Simulation summary

orthorhombic Ir3 La1 Mg3 Y2 (Amm2, No. 38), (010) slab, slab thickness = 12.5 Å by mBEEF -> density of states within about 0.2 eV of the Fermi level 0.461 states/eV per atom
Y3C2 (R-3m), (11-20) surface, 9.0 Å film by r2SCAN+SOC -> work function 2.59 eV
orthorhombic Al5 Co1 Cu2 Rh2 (Amm2, No. 38), (010) slab, slab thickness = 8.3 Å by HSE06 hybrid DFT (remark: doubtful) -> work function 4.78 eV
trigonal C3 In2 N3 Zr8 (P3̄m1, No. 164), Pb atom occupying a Zr lattice site (next to 6 C), 1 out of 24 by MACE-MPA-0 (machine-learned potential) -> substitution energy 5.83 eV
monoclinic C3 Nb2 Ta1 (C2/m, No. 12) by r2SCAN meta-GGA -> lattice constant a 5.476 Å, lattice constant b 9.506 Å, lattice constant c 5.474 Å
trigonal Ir1 La2 (P3̄m1, No. 164), neutral H in an interstitial position, cell size N_atoms = 27 by r2SCAN meta-GGA -> largest shift of a host atom 0.138 Å
trigonal Au4 In3 Sb1 Sn2 (P3m1, No. 156), neutral Au monovacancy (next to 1 Au, 4 In and 3 Sn), cell size N_atoms = 30 by r2SCAN meta-GGA -> density of states within about 0.4 eV of the Fermi level 0.383 states/eV per atom
sillimanite (Al₂SiO₅) (Pnma, No. 62) by DFT (PBEsol) -> energy of formation -2.99 eV per atom [experiment: formation enthalpy = -2586.1 kJ/mol (sillimanite, 298.15 K)]
TiCuAl2 (Cm), Ta substituting for Ti, 1 in 9 by HSE06 hybrid DFT -> density of states within about 0.4 eV of the Fermi level 0.478 states/eV per atom
monoclinic Eu1 In4 (C2/m, No. 12), (100) slab, slab thickness = 11.1 Å by DFT (PBEsol) -> spin polarisation near the Fermi level 30.18 %, largest spin moment on one atom 6.864 μB
DyVO4 (I41/amd) by r2SCAN meta-GGA -> volume 13.4 Å³ per atom [experiment: volume = 13.42 Å³/atom (diffraction)]
rhombohedral Bi1 Ca2 O6 Sn1 (R3, No. 146) by r2SCAN meta-GGA -> lattice constant a 5.729 Å, lattice constant c 14.64 Å
tetragonal At1 N1 Th1 (P4/nmm, No. 129), nanosheet, 2 layers thick by r2SCAN+rVV10 -> hole mass (harmonic mean over directions) 0.377 m_e
Cr3NAs (I4/mcm), (100) surface, 7.9 Å film by DFT (PBEsol) (remark: doubtful: the cells may be in different spin or electronic states, so their differences needn't come from the stated change) -> density of states within about 0.2 eV of the Fermi level 0.648 states/eV per atom, spin polarisation near the Fermi level 15.54 %, largest spin moment on one atom 2.078 μB
trigonal Ag1 F6 K1 Ru1 (P312, No. 149), neutral F self-interstitial, cell size N_atoms = 27 by r2SCAN meta-GGA -> largest shift of a host atom 1.064 Å
cubic CmO₂ (Fm3̄m, No. 225), (111) slab, slab thickness = 9.3 Å by LDA+U (remark: doubtful) -> density of states within about 0.2 eV of the Fermi level 0.576 states/eV per atom, spin polarisation near the Fermi level 100 %
rhombohedral Cu7 In6 (R3̄m, No. 166), (101̄1) slab, slab thickness = 4.4 Å by AM05 -> density of states within about 0.2 eV of the Fermi level 0.474 states/eV per atom
Zn2GaMg (P-1) by PET-OMAD-S (machine-learned potential) (remark: doubtful) -> volume 16.3 Å³ per atom
trigonal Al1 O4 W1 (P3̄m1, No. 164) by SOGGA11 -> energy of formation -1.86 eV per atom
triclinic bismuth orthotantalate, Ce atom occupying a Ta lattice site (site 1 of 2), 1 out of 4 by MACE-MPA-0 (machine-learned potential) -> substitution energy 0.56 eV
orthorhombic Ba1 Cu1 Sb1 Sn1 (Cmcm, No. 63), (001) slab, slab thickness = 12.0 Å by HISS (remark: doubtful: it includes the strain energy of another functional's geometry) -> surface energy 0.53 J/m²
monoclinic Al5 Ga2 N7 (C2/m, No. 12) by DFT-LDA (remark: doubtful) -> hole mass (harmonic mean over directions) 0.797 m_e
tetragonal Co5 Pd1 Pt2 (I4/mmm, No. 139), Au atom occupying a Co lattice site (next to 6 Co, 2 Pd and 4 Pt), 1 out of 20 by r2SCAN meta-GGA -> mean distance from the doped site to its 12 nearest neighbours 2.720 Å
tetragonal Ta1 V2 W3 (P4/mmm, No. 123), neutral C in an interstitial position, cell size N_atoms = 24 by BEEF-vdW -> density of states within about 0.4 eV of the Fermi level 0.689 states/eV per atom
Mg2HgZnS4 (P3m1) by SG4 -> theoretical band gap 1.11 eV
Sc2In3AlN6 (Pmm2), neutral Sc-on-In antisite (site 3 of 3), 48-atom cell, from the pure elements by SCAN+rVV10 (remark: doubtful: it includes the strain energy of another functional's geometry) -> defect formation energy -4.86 eV
Cl6 Mg2 Mn1, nanosheet by TASK -> ionization potential 7.35 eV
monoclinic As5 Ga6 P1 (C2, No. 5), (100) slab, slab thickness = 17.9 Å by PET-OMat-S (machine-learned potential) -> surface energy 0.55 J/m²
Sn3TeSe3 (P21/m) by r2SCAN meta-GGA -> density of states within about 0.4 eV of the Fermi level 0.343 states/eV per atom
Mg2SiTe4 (I-42m), Sb substituting for Te, 1 in 20 by r2SCAN+D4 (remark: doubtful: it includes the strain energy of another functional's geometry) -> substitution energy 1.62 eV
Heusler TiPd₂Sn (Fm3̄m, No. 225), (110) slab, slab thickness = 9.0 Å by r2SCAN+D3(BJ) -> work function 4.41 eV
hexagonal Ga3 Rh1 Sn2 Y3 (P6̄2m, No. 189), (101̄0) slab, slab thickness = 18.6 Å by r2SCAN meta-GGA -> density of states within about 0.2 eV of the Fermi level 0.349 states/eV per atom